DFT results

formula & symmetry & system & functional & result & observed \\
\hline
GeO6PbSe & P312 & -0.75% strain applied along the [0001] axis & DFT-HSE06 & theoretical band gap 3.30 eV & - \\
AgRh5 & Cmmm & - & DFT-r2SCAN & bulk modulus B0 236 GPa & - \\
CoPd2 & I4/mmm & - & mBEEF & mean atomic volume 13.7 A^3/atom & - \\
AgBr & P63mc & at 3 GPa & GLLB-SC & electron effective mass m* 0.22 m₀ & AgBr (phase not stated) at ambient pressure: electron mass 0.288 m_e (4.2 K) \\
MnPt3 & P4/mmm & (001) in-plane biaxial strain of +1.6% & SevenNet-0 (machine-learned potential) & elastic strain energy 5.385 meV/atom; direction-averaged in-plane stress σip (positive for tension) 3.599 GPa & - \\
In2O5Sr3Te & P4/mmm & - & DFT-r2SCAN & bulk modulus B0 86 GPa & - \\
AgTiZn2 & Fm-3m & - & PBEsol+SOC & bulk modulus B0 123 GPa & - \\
Hf4MnFe3 & P4/mmm & at 2 GPa & DFT (LDA) & electronic density of states near the Fermi level (within about 0.2 eV) 0.648 states/eV per atom; highest spin moment of any atom 0.000 μ_B & - \\
Bi2Si3O9 & P63/m & - & r2SCAN+D3(BJ) & hole conductivity effective mass (directional harmonic mean) 1.800 m₀ & - \\
S3SrY2 & Immm & - & r2SCAN-L & electronic density of states near the Fermi level (within about 0.2 eV) 0.364 states/eV per atom; E − E(P-3m1, form 1) 31.24 meV/atom & - \\
Pd8AgAu & P2/m & - & DFT-r2SCAN & theoretical band gap 0.00 eV & - \\
Fe3Sn & Pm-3n & - & PET-OMat-S (machine-learned potential) & Hill-averaged shear modulus GH 31.24 GPa; Hill-averaged Young's modulus 85.98 GPa; stiffness matrix element C11 243.1 GPa; stiffness matrix element C12 52.04 GPa; stiffness matrix element C44 11.31 GPa; Poisson's ratio from the Hill-averaged bulk and shear moduli 0.376 & - \\
HfO4Si & F-43m & under uniaxial strain of +2.4% in the [110] direction, other dimensions fixed & DFT-PBEsol & theoretical band gap 4.84 eV & unstrained HfO4Si (amorphous): band gap 6.0 eV \\
B4Nb3 & Immm & (010) in-plane biaxial strain of +0.8% & vdW-DF & electronic density of states near the Fermi level (within about 0.2 eV) 0.299 states/eV per atom & - \\
MgTa2O6 & P42/mnm & +1.5% uniaxial strain along [110] & DFT-PBEsol & mean atomic volume 11.5 A^3/atom & unstrained MgTa2O6 (P42/mnm): volume 11.38 Å³/atom (diffraction) \\
2H-AlCuO2 & P63/mmc & (10-10) in-plane biaxial strain of +1.5% & AM05 & mean atomic volume 10.2 A^3/atom & unstrained AlCuO2 (P63/mmc): volume 9.99 Å³/atom (diffraction) \\
Hf4N8SnZr & Amm2 & +1.2% strain applied along the [010] axis & DFT-r2SCAN & longest Sn bond length in the first coordination shell 2.391 angstrom; ⟨ε⊥⟩ -0.190 % & - \\
Pb4SnSe5 & R-3m & at 3 GPa & DFT-r2SCAN & mean atomic volume 27.6 A^3/atom & - \\
CaC2 & I4/mmm & - & GLLB-SC & electron effective mass m* 0.48 m₀ & - \\
Fr2AsOF5 & I4mm & at 6 GPa & HSE06+BSE & binding energy Eb of the lowest-energy direct exciton 2.162 eV; energy of the first bright exciton 3.191 eV; refractive index n at 589 nm with electron-hole interaction 1.663 & - \\
Fe3Se & Cmcm & - & MACE-MPA-0 (machine-learned potential) & lowest zone-center optical phonon frequency (negative if imaginary) 69.77 cm⁻¹ & - \\
Cu7Ni2Sn3 & P3m1 & - & DFT-PBEsol & heat of formation -0.03 eV/atom & - \\
CaCuTe2 & P4/mmm & - & DFT-PBEsol & heat of formation -0.54 eV/atom & - \\
Al5BaNiPt & Imm2 & - & PET-OMat-S (machine-learned potential) & Hill-averaged shear modulus GH 42.71 GPa; Hill-averaged Young's modulus 105.8 GPa; Poisson's ratio from the Hill-averaged bulk and shear moduli 0.239; longitudinal sound speed in the polycrystalline material 4.719 km s⁻¹; polycrystalline transverse sound velocity 2.764 km s⁻¹; Debye temperature derived from elastic moduli 338.8 K & - \\